{"formula": "cubic PtBaAs", "sg": "P2₁3, No. 198", "xc": "DFT-PBEsol", "formation energy per atom [eV/atom]": -1.0}
{"formula": "hexagonal Ru₃LuB₂", "sg": "P6/mmm, No. 191", "xc": "DFT-PBE", "mean atomic volume [Å³/atom]": 13, "experiment": "volume 12.88 Å³/atom (diffraction)"}
{"formula": "rutile iridium(IV) oxide", "xc": "PET-MAD-S 1.6 (machine-learned potential)", "mean atomic volume [Å³/atom]": 11, "experiment": "volume 10.68 Å³/atom (diffraction)"}
{"formula": "rhombohedral Al₃GaO₆", "sg": "R3̄, No. 148", "case": "lead atom occupying a gallium lattice site, 1 out of 4", "xc": "DFT-r2SCAN", "remark": "doubtful: it includes the strain energy of another functional's geometry", "ΔE_sub [eV]": 5.6}
{"formula": "orthorhombic Zr₃HfC₃N", "sg": "Amm2, No. 38", "xc": "DFT-PBE", "mean atomic volume [Å³/atom]": 13}
{"formula": "hexagonal AgCd(112̄0)", "sg": "P6̄m2, No. 187", "case": "slab thickness = 6.0 Å", "xc": "DFT-PBEsol", "average nearest-neighbour interatomic distance [Å]": 2.803, "film thickness measured between the outermost atomic centers [Å]": 4.529, "minimum interatomic distance [Å]": 2.794}
{"formula": "Fe", "sg": "I4/mmm", "case": "neutral N interstitial, 32-atom cell, from the pure elements", "xc": "PET-OMat-S (machine-learned potential)", "remark": "doubtful", "E_form [eV]": -0.2}
{"formula": "hexagonal ZrHfN₂", "sg": "P6̄m2, No. 187", "xc": "PET-OMat-S (machine-learned potential)", "compression modulus [GPa]": 237}
{"formula": "inverse Heusler RuMn₂Si", "case": "neutral ruthenium-on-manganese antisite defect (next to 4 Mn and 4 Si), periodic cell with 32 atoms", "xc": "DFT-PBE", "remark": "doubtful", "mean outward relaxation of the nearest neighbours around the defect [Å]": 0.032, "maximum change in position of a host atom [Å]": 0.040}
{"formula": "TiGeSi", "case": "(001)-oriented film, about 9 Å thick, orientation given in the ordered crystal's axes, with palladium in place of the outermost germanium", "xc": "vdW-DF-cx", "work function [eV]": 4.2}
{"formula": "orthorhombic AlInPSb", "sg": "Pmm2, No. 25", "case": "neutral aluminum-on-indium antisite defect, 32-atom supercell, elemental reference states", "xc": "PBE+D3(BJ)", "remark": "doubtful: it includes the strain energy of another functional's geometry", "E_form [eV]": -0.5}
{"formula": "monoclinic InSc₅N₆(100)", "sg": "C2/m, No. 12", "case": "slab thickness = 4.8 Å", "xc": "PET-MAD-S 1.6 (machine-learned potential)", "surface formation energy [J m⁻²]": 3.3}
{"formula": "rhombohedral GaScO₃(112̄0)", "sg": "R3̄, No. 148", "case": "slab thickness = 7.8 Å", "xc": "DFT-PBE", "average nearest-neighbour interatomic distance [Å]": 1.947, "film thickness measured between the outermost atomic centers [Å]": 7.007, "minimum interatomic distance [Å]": 1.836}
{"formula": "titanium monosilicide", "case": "(100)-oriented film, t ≈ 7 Å, outermost Ti atoms replaced with Hf", "xc": "DFT-PBE", "N(E) within ~0.2 eV of EF [states/eV per atom]": 0.506}
{"formula": "tetragonal Ga₃AsSb₂", "sg": "I4̄m2, No. 119", "xc": "DFT-PBEsol", "computed energy gap [eV]": 0.0}
{"formula": "Li3N-type trisodium nitride", "case": "oxygen atom occupying a nitrogen lattice site, x_O = 25%", "xc": "DFT (LDA)", "N(E) within ~0.4 eV of EF [states/eV per atom]": 0.122}
{"formula": "columbium(111)", "case": "slab thickness = 12.3 Å", "xc": "optB88-vdW", "remark": "doubtful: it includes the strain energy of another functional's geometry", "surface formation energy [J m⁻²]": 2.5, "experiment": "Nb (Im-3m): mean surface energy 2.1 J/m² (high temperature, printed temperature unit doubtful)"}
{"formula": "monoclinic MoWO₆", "sg": "Pm, No. 6", "case": "two-dimensional structure, thickness of 2 layers", "xc": "HSE06@PBE", "computed Eg (direct) [eV]": 3.308}
{"formula": "HfTiV2O8", "sg": "Pm", "xc": "HSEsol", "net magnetic moment μ [μB per atom]": 0.2}
{"formula": "monoclinic Nb₂S₅(100)", "sg": "C2, No. 5", "case": "slab thickness = 15.6 Å", "xc": "DFT-PBE", "electron affinity (EA) [eV]": 5.6}
{"formula": "hexagonal niobium diboride", "case": "carbon atom occupying a boron lattice site, biaxial ε∥ = +1.2% on (0001), 6.25% C", "xc": "DFT (LDA)", "N(E) within ~0.4 eV of EF [states/eV per atom]": 0.341}
{"formula": "VRuO4", "sg": "P21/c", "case": "(010) surface, 9.5 Å film", "xc": "DFT (LDA)", "average nearest-neighbour interatomic distance [Å]": 1.847, "film thickness measured between the outermost atomic centers [Å]": 8.566, "minimum interatomic distance [Å]": 1.701}
{"formula": "tetragonal Nb₂ZrCN₂", "sg": "I4/mmm, No. 139", "xc": "DFT-PBEsol", "N(E) within ~0.4 eV of EF [states/eV per atom]": 0.392}
{"formula": "rhombohedral InScO₃", "sg": "R3c, No. 161", "xc": "DFT-r2SCAN", "mean atomic volume [Å³/atom]": 12}